First-principles data

When a (110)-oriented tetragonal Au2 Ga1 Y3 surface (space group P4/mmm, No. 123) (film thickness 10.0 Å) is calculated with SG4, the work function is 3.37 eV.
When the (11-20) surface of ZnInF6 (space group R-3) (5.3 Å film) is calculated with r2SCAN meta-GGA, the electronic DOS in a window of about ±0.2 eV centered on the Fermi energy is 1.031 states/eV per atom.
When a (110)-oriented tetragonal Al2 Co3 Mo1 surface (space group P4/mmm, No. 123) (film thickness 5.8 Å) is calculated with r2SCAN meta-GGA, the work function is 4.73 eV.
When a (010)-oriented orthorhombic Fe4 Ni5 surface (space group Immm, No. 71) (film thickness 17.6 Å) is calculated with DFT (PBEsol) (remark: doubtful: a label or description may not fit the structure that was computed), the magnetic moment is 1.57 Bohr magnetons per atom.
When the (001) surface of ZrMoGe (space group Pnma) (16.6 Å film) is calculated with r2SCAN meta-GGA, the work function is 4.16 eV.
We ran DFT (PBEsol) on Ru substituting for Mg in chalcopyrite MgSiAs2 (space group I-42d) (1 in 10) and found that its M_tot per cell is 2 μ_B and its maximum spin magnetic moment on a single atom is 0.873 μ_B.
We ran DFT (PBEsol) on a neutral Pt vacancy (5-fold site) in Sr2Pt3InGe4 (space group P-4m2) (30-atom cell, from the pure elements) and found that its defect formation energy is 2.23 eV.
We ran r2SCAN+SOC on the (10-10) surface of D019 Ti3Sn (space group P63/mmc) (5.1 Å film) and found that its work function is 4.46 eV.
We ran MACE-MPA-0 (machine-learned potential) on orthorhombic Pb2 S3 Sn1 (space group Pmmn, No. 59) and found that its volume is 26.7 Å^3/atom.
We ran DFT (PBEsol) on a (100)-oriented tetragonal Al2 Ca1 Rh2 surface (space group P4/mbm, No. 127) (film thickness 7.4 Å) and found that its surface energy γ is 1.94 J/m^2.
When the (100) surface of NbCo5 (space group Cmmm) (7.1 Å film) is calculated with r2SCAN meta-GGA, the mean nearest-neighbor separation is 2.449 angstrom, the separation of the film's two opposite outermost atomic planes is 5.622 angstrom and the shortest nearest-neighbor distance is 2.383 angstrom.
When RhNiSiGe3 (space group Cm) is calculated with DFT (PBEsol), the electronic DOS in a window of about ±0.4 eV centered on the Fermi energy is 0.352 states/eV per atom and the ΔH_mix relative to RhNiSi4 (R-3m) and RhNiGe4 (R-3m) is 24.29 meV/atom.
We ran DFT (PBEsol) on monoclinic Se5 Te1 Zn6 (space group C2, No. 5) and found that its threshold energy for strong absorption (10 per micrometer) is 2.516 eV, its reflectivity at 589 nm is 34.25 %, its refractive index at 589 nm is 3.804, its k at 589 nm is 0.259, its refractive index at 193 nm is 1.525 and its k at 193 nm is 2.313.
We ran r2SCAN+SOC on a (110)-oriented CsCl-type thorium monoantimonide surface (film thickness 13.5 Å) and found that its calculated energy band gap is 0.00 eV.
When the (100) surface of CaPt3Si (space group I4mm) (4.0 Å film) is calculated with DFT (PBEsol) (remark: doubtful), the work function is 4.37 eV.
We ran BEEF-vdW on a (110) film of Y2NiZn (about 10 Å thick, with Cu for the outermost Y) and found that its electronic DOS in a window of about ±0.2 eV centered on the Fermi energy is 0.544 states/eV per atom.
When a (110) film of PdNi4 (about 8 Å thick ({210} on the underlying cubic axes), with Pt for the outermost Ni) is calculated with r2SCAN meta-GGA, the electronic DOS in a window of about ±0.2 eV centered on the Fermi energy is 1.119 states/eV per atom, the spin polarization near the Fermi level is -70.26 % and the maximum spin magnetic moment on a single atom is 0.969 μ_B.
When Au substituting for Mg in MgCdS2 (space group P-4m2) (1 in 8) is calculated with PBEsol+D3(BJ), the M_tot per cell is 0.932 μ_B and the maximum spin magnetic moment on a single atom is 0.260 μ_B.
When the (001) surface of Rh2B (space group Pnnm) (6.3 Å film) is calculated with r2SCAN meta-GGA, the work function is 4.95 eV.
We ran r2SCAN+rVV10 on a neutral Ag-on-Sc antisite in tetragonal Ag4 Hf1 Sc1 (space group P4/mmm, No. 123) (supercell size: 24 atoms, reference: pure elements) (remark: doubtful: it includes the strain energy of another functional's geometry) and found that its defect formation energy is 1.72 eV.
We ran TASK on a (010)-oriented monoclinic Au1 Cu1 F6 surface (space group P21/c, No. 14) (film thickness 5.5 Å) and found that its EA is 8.69 eV.
We ran r2SCAN meta-GGA on monoclinic strontium tellurate (SrTeO4) (space group P2/c, No. 13) and found that its volume is 14.6 Å^3/atom. In experiments on SrTeO4 (Pbcn), the volume is 15.40 Å³/atom (295 K, diffraction).
We ran DFT (PBEsol) on Al4ZrSiO10 (space group Amm2) and found that its volume is 10.2 Å^3/atom.
We ran AM05 on monoclinic lithium triniobate (LiNb3O8) (space group P21/c, No. 14) (remark: doubtful: it includes the strain energy of another functional's geometry) and found that its heat of formation is -2.59 eV atom⁻¹.